Computed values

Calculations on rhodochrosite (MnCO3) (R-3c) with DFT-PBEsol yield an effective mass of electrons of 1.40 mₑ.
With DFT-PBE, we obtain for SnSi7C8 (Cm) (-1.5% uniaxial strain along [001]) a lattice parameter a of 21.40 angstrom, a b of 3.164 angstrom, a c of 5.389 angstrom, a density ρ of 3.868 g cm⁻³, an avg. NN distance r_NN of 1.897 angstrom and a shortest Si–X distance (X in the first shell) of 1.819 angstrom.
Calculations on Fe3NiN (Pm-3m) with DFT (LDA) (remark: doubtful) yield an enthalpy of formation of -0.22 eV/atom.
With DFT-r2SCAN, we obtain for W2Ta3 (Fmmm) (uniaxial [100] strain of -1%) a first-shell W bond distance (max.) of 3.246 angstrom and a mean transverse normal strain of 0.362 %.
With DFT-PBE, we obtain for Rh2O3(II)-type indium oxide (-0.5% isotropic strain within the (100) plane) (remark: doubtful) an orientationally averaged effective hole mass (harmonic average) of 2.217 mₑ.
Calculations on InSc3N4 (P4/mmm) (in the YSc3N4 lattice) with PET-OMat-S (machine-learned potential) yield a C44 of 130.3 GPa, a ν_H of 0.214, a longitudinal wave speed c_L in a polycrystal of 7.713 km/s, an isotropic aggregate V_S of 4.655 km/s and a θ_D from the mean sound velocity of 661.8 K.
With DFT (LDA), we obtain for Cd3S2Se (P-3m1) a C33 of 128.2 GPa, a C44 of 48.09 GPa, a ν_H of 0.309, a longitudinal wave speed c_L in a polycrystal of 4.580 km/s, an isotropic aggregate V_S of 2.406 km/s and a θ_D from the mean sound velocity of 295.2 K.
With PBE+D3(BJ), we obtain for HfZrSe4 (C2/m) ([010], [001] shear strain component = +2.25%) an avg. NN distance r_NN of 2.664 angstrom, a shortest Zr–X distance (X in the first shell) of 2.676 angstrom and a first-shell Zr bond distance (max.) of 2.694 angstrom.
Calculations on a 2D sheet of InGaS2 (in the InGaSe2 lattice) with rSCAN (remark: doubtful) yield a CBM depth below vacuum of 4.74 eV.
With DFT (LDA), we obtain for a 2D sheet of Bi2Sb2Te3Se3 a CBM depth below vacuum of 4.96 eV.
Calculations on Si3GeGa2 (F222) with PET-OMat-S (machine-learned potential) (remark: without LO-TO splitting) yield a highest phonon wavenumber at q = 0 (without LO–TO splitting) of 312 cm^-1.
Calculations on NaTlO (P6_3mc) with GW (G0W0@PBE) yield a calculated band gap E_g of 1.58 eV.
With DFT-PBEsol, we obtain for In4Al2P3Sb3 (Cm) a shortest In–X distance (X in the first shell) of 2.546 angstrom and a first-shell In bond distance (max.) of 2.811 angstrom.
Calculations on TaNbCSi (R3m) with DFT-PBEsol yield an atomic volume of 13.9 A^3/atom.
Calculations on Ga3PAs2 (P3m1) (at 2 GPa) with DFT-PBE yield an effective mass of electrons of 0.17 mₑ.
With DFT-PBEsol, we obtain for InScAl2N4 (Pm) an orientationally averaged effective hole mass (harmonic average) of 0.632 mₑ.
Calculations on KMgAs (P4/nmm) (-3% isotropic strain within the (100) plane) with DFT-PBE yield a calculated smallest valence-to-conduction band gap at the same k-point of 1.266 eV.
Calculations on ferroelectric lithium tantalate (R3c) (uniaxial [11-20] strain of -1.5%) with PET-MAD-S 1.6+D3(BJ) (machine-learned potential) yield an E_strained − E_unstrained of 1.553 meV atom⁻¹ and a tension-positive uniaxial stress of -3.182 GPa.
Calculations on GeVCSn (Pmm2) with DFT-PBE (remark: without LO-TO splitting) yield a highest phonon wavenumber at q = 0 (without LO–TO splitting) of 593 cm^-1.
With PET-OMAD-S (machine-learned potential), we obtain for CaTi2SnS6 (P4/mmm) a frequency of the lowest Γ-point optical mode (negative values denote imaginary frequencies) of -154.3 cm^-1.
Calculations on SnSi4CGe4 (R3m) (under 6 GPa pressure) with GFN1-xTB (tight binding) yield a calculated band gap E_g of 0.00 eV.
Calculations on wurtzite cadmium telluride (+1% isotropic strain within the (0001) plane) with revPBE yield a calculated smallest valence-to-conduction band gap at the same k-point of 0.622 eV. As measured, CdTe (P63mc) has a band gap of 1.47 eV (film, UV-Vis absorption).
With DFT-PBEsol, we obtain for Co3In2O2 (R-3m) an enthalpy of formation of -0.53 eV/atom.
Calculations on HfZrTi2Si4 (Pm) with DFT-PBE yield an atomic volume of 16.4 A^3/atom.